Calculated properties

TM gives Co3PtCu intermetallic (space group R3m, no. 160) (at 2.5 GPa) a net magnetic moment of 1.09 μB/atom.
r2SCAN+rVV10 gives cubic KMnCl3 (-1% (111) biaxial strain) a net magnetic moment of 0.00 μB/atom.
rev-vdW-DF2 predicts that VPt2S2Se4 (space group P-3m1, no. 164) (alternating spin-up and spin-down (10-10) planes) has a net magnetic moment of 0.00 μB/atom.
HSE06 gives the vanadium manganese gallium carbide VMnGaC (space group P-3m1, no. 164) a net magnetic moment of 0.64 μB/atom.
LDA predicts that FePtGa2 intermetallic (space group P4/mmm, no. 123) (at the lattice parameters of FeNiGa2) has a net magnetic moment of 0.00 μB/atom.
BLYP gives L21 TaCo2Al (-0.5% (001) biaxial strain) (remark: doubtful: the smearing may have much effect on the result) a net magnetic moment of 0.50 μB/atom. In the lab, unstrained TaCo2Al (Fm-3m) shows a saturation moment per atom of 0.375 μB.
PBEsol gives CrRhNi6 intermetallic (space group P4/mmm, no. 123) (remark: doubtful) a net magnetic moment of 0.00 μB/atom.
LAK predicts that the iron titanium sulfide FeTi2S4 (space group F-43m, no. 216) (+3% (111) biaxial strain) has a net magnetic moment of 0.17 μB/atom.